Simulation summary

formula	symmetry	system	experiment	theory	remark	result
rhombohedral ZrTi2Cr2N5	R3m	-	-	DFT (LDA)	doubtful: it includes the strain energy of another functional's geometry	ΔEf -1.46 eV per atom
Ba3CdNb2O9	P-3m1	-	-	SevenNet-0 (machine-learned potential)	-	atomic volume 15.2 Å^3/atom
cubic aluminium phosphide	-	+1.2% uniaxial strain along [110]	-	PET-OMat-S+D3(BJ) (machine-learned potential)	-	elastic strain energy 1.054 meV atom⁻¹; uniaxial stress σ (positive in tension) 1.415 GPa
rock-salt lutetium bismuthide	Fm-3m	+0.8% uniaxial strain along [111]	-	DFT (r2SCAN)	-	atomic volume 29.9 Å^3/atom
La4ZnAs4O	P-43m	+1.5% biaxial strain in the (001) plane	-	SevenNet-l3i5+D3(BJ) (machine-learned potential)	-	elastic strain energy 3.756 meV atom⁻¹; mean in-plane stress σ∥ (positive = tensile) 1.589 GPa
cubic ZrO2	Fm-3m	-	ZrO2 (monoclinic, P21/c): highest zone-centre phonon = 753 cm⁻¹ (powder, Raman spectroscopy)	SevenNet-0 (machine-learned potential)	without LO-TO splitting	highest phonon wavenumber at q = 0 (without LO–TO splitting) 553 cm^-1
trigonal AlGa3N4	P3m1	-0.75% uniaxial strain along [11-20]	-	DFT-PBEsol	without LO-TO splitting	highest phonon wavenumber at q = 0 (without LO–TO splitting) 759 cm^-1
tetragonal STO (SrTiO3)	I4/mcm	on the lattice of SrZrO3	unstrained SrTiO3 (perovskite, I4/mcm): band gap = 3.26 eV (single crystal, 3 K, optical absorption)	DFT (r2SCAN)	-	calculated band gap 1.83 eV
SnGeTe2	R-3m	+3.6% biaxial strain in the (0001) plane, other dimensions held	-	DFT-PBEsol	doubtful: the gap is so narrow that the bands may be crossed or inverted	calculated band gap 0.06 eV
InGa3O6	Cm	+0.5% biaxial strain in the (001) plane	In0.5Ga1.5O3 (alloy, monoclinic beta-Ga2O3 type (dominant), C2/m): band gap = 4.55 eV (film)	HSE06@PBE	-	calculated direct band gap 3.229 eV
trigonal LaLuAl2O6	P-3m1	+2.25% biaxial strain in the (11-20) plane	-	DFT-PBE	-	calculated direct band gap 3.480 eV
trigonal ZrVN2	P-3m1	-	-	DFT-PBEsol	-	softest optical mode frequency at q = 0 (negative if unstable) 183.8 cm^-1
InGaAl2As3Sb	P21	-	-	DFT-PBEsol	-	atomic volume 25.5 Å^3/atom
rhombohedral bismuth oxysulfide (Bi2O2S)	R-3m	-	-	PBE+D3(BJ)	-	atomic volume 19.4 Å^3/atom
tetragonal Ga2PN	P-4m2	at 2 GPa	-	DFT-PBE	-	lattice parameter a 3.547 Å; unit cell dimension c 4.987 Å; density ρ 4.881 g/cm3; mean nearest-neighbor separation 2.115 Å; shortest Ga–X distance (X in the first shell) 2.055 Å; first-shell Ga bond distance (max.) 2.295 Å
monoclinic LaLuTa2O8	C2	-2.4% biaxial strain in the (100) plane	-	HSE06@PBE	-	calculated direct band gap 5.923 eV
cubic Cd3ZnS4	P-43m	+1% biaxial strain in the (001) plane	-	PET-OMat-S (machine-learned potential)	-	elastic strain energy 0.893 meV atom⁻¹; mean in-plane stress σ∥ (positive = tensile) 0.577 GPa
cubic hafnia	Fm-3m	-	HfO2 (phase not stated): formation enthalpy = -1113 kJ/mol (298 K)	SevenNet-l3i5+D3(BJ) (machine-learned potential)	-	ΔEf -3.56 eV per atom
tetragonal CsInClBr	P4mm	-	-	MACE-MPA-0 (machine-learned potential)	-	ΔEf -1.36 eV per atom
trigonal Ga4Se3S	P3m1	-4.5% biaxial strain in the (0001) plane, other dimensions held	-	r2SCAN+D3(BJ)	-	calculated band gap 1.76 eV
MoSeTe	-	2D sheet	-	HSEsol	-	calculated band gap 1.92 eV
H2MnO2	-	2D sheet, +1% biaxial strain in its plane	-	DFT (r2SCAN)	-	softest optical mode frequency at q = 0 (negative if unstable) 221.4 cm^-1
rhombohedral AlGa3O6	R3	+3% biaxial strain in the (0001) plane, other dimensions held	-	DFT (LDA)	-	electron effective mass 0.25 m_e
rhombohedral ScSbI6	R3	-	-	PET-MAD-S 1.6+D3(BJ) (machine-learned potential)	-	atomic volume 39.4 Å^3/atom